rock-salt silver chloride | HSEsol | calculated band gap: 2.22 eV; vs experimental value: band gap 3.0 eV
sulvanite-type copper niobium selenide | GGA-PBE | calculated band gap: 1.37 eV; vs experimental value: band gap 2.14 eV (powder, optical absorption)
haydeeite (Cu3MgO6H6Cl2) | BLYP | calculated band gap: 0.79 eV
cubic zirconium tungstate [P2_13], using the r²SCAN-relaxed structure | DD-r2SCANH with spin-orbit coupling | calculated band gap: 6.65 eV; vs experimental value: optical gap 4.0 eV (at an unstated temperature)
hexagonal perovskite Ta4Ba5O15, using the r²SCAN-relaxed structure | TASK | calculated band gap: 4.23 eV; vs experimental value: optical gap 4.06 eV (undoped)
TlTaS3 [Pnma] | HSE | calculated band gap: 1.23 eV; vs experimental value: band gap 0.78 eV (chain structure of edge-sharing double octahedra, powder, optical measurement)
CdI2-type tin diselenide | LAK | calculated band gap: 1.20 eV; vs experimental value: band gap 1.0 eV
cubic cesium lead chloride | GGA-PBE | calculated band gap: 2.21 eV
Lu7CsS11 [Cmce] | HSE06+D3 | calculated band gap: 2.73 eV
helvite (Mn4Be3Si3O12S) | optB86b-vdW | calculated band gap: 2.52 eV
Bi2SrO6 [P-31m], using the r²SCAN-relaxed structure | HSE | calculated band gap: 2.77 eV; vs experimental value: optical gap 2.0 eV (diffuse reflectance)
platinum diarsenide [Pa-3], using the r²SCAN-relaxed structure | HSE | calculated band gap: 0.60 eV; vs experimental value: band gap 0.8 eV (polycrystal, thermal gap, approximate, sintered sample, from 700-1000 K data, resistivity vs temperature)
antiferroelectric potassium cyanide | HSEsol | calculated band gap: 6.80 eV
ZnErCsSe3 [Cmcm] | r2SCAN0 (remark: 4f levels left out) | calculated band gap: 4.07 eV; vs experimental value: optical gap 2.56 eV (for the face normal to the 10.9 Å axis, at an unstated temperature, by optical absorption, on a single crystal)
CdBiO2Cl [P2_1/m] | GGA-PBEsol | calculated band gap: 2.98 eV
AlO(OH) [Pmn21] | HSEsol | calculated band gap: 8.10 eV
indium vanadate-III, using the r²SCAN-relaxed structure | PBE0 | calculated band gap: 5.47 eV
BaSrTi2O6 [Fm-3m], on the r2SCAN structure | GLLB-SC | calculated band gap: 3.82 eV; vs experimental value: Ba0.5Sr0.5TiO3 (alloy, Pm-3m): optical gap 3.05 eV (film, spin-coated at 5500 rpm on Si(100), annealed 850 C, reflectance Tauc plot)
Ta2NiS5 [Cmcm], on the r2SCAN+rVV10 structure | HSE06 with spin-orbit coupling | calculated band gap: 0.44 eV; vs experimental value: band gap 0.3 eV (single crystal, 15 K, electronic Raman scattering)
cadmium tetraphosphide [P2_1/c], using the r²SCAN-relaxed structure | QSGW with the vertex | calculated band gap: 1.09 eV; vs experimental value: band gap 1.15 eV (monoclinic, polycrystal, thermal gap from electrical measurements, resistivity and Hall constant)
rhenium trichloride [R-3m] | PBE0 (remark: it relaxed far from the starting structure) | calculated band gap: 2.52 eV
bismuth tellurochloride [P6_3mc] | r2SCANh | calculated band gap: 2.04 eV; vs experimental value: band gap 0.77 eV (an absorption edge that doping may raise slightly, at 5 K, by infrared transmission, on thin flakes)
W2BiSmO9 [Pnma], using the r²SCAN-relaxed structure | HLE17 (remark: 4f levels left out) | calculated band gap: 3.03 eV
arsenic triiodide [R-3], based on the r²SCAN-rVV10 crystal structure | G0W0 from PBE | calculated band gap: 2.96 eV; vs experimental value: band gap 2.08 eV (293 K, indirect, optical absorption)